First-principles data

1. zinc-blende InSb (F-43m): r2SCAN+rVV10 polycrystalline shear modulus in the Voigt-Reuss-Hill approximation 22.15 GPa, Hill-averaged Young's modulus 57.09 GPa, elastic stiffness constant C11 64.50 GPa, elastic stiffness constant C12 35.25 GPa, elastic stiffness constant C44 29.26 GPa, Poisson's ratio νH in the Hill approximation 0.289 [experiment: shear modulus = 23 GPa (isotropic average), Young's modulus = 61.9 GPa (zincblende, isotropic polycrystal average), C11 = 66.69 GPa (zincblende), C12 = 36.7 GPa (ZnS type, single crystal, adiabatic), C44 = 31.11 GPa (zinc-blende), Poisson's ratio = 0.298 (isotropic average of measured elastic constants)]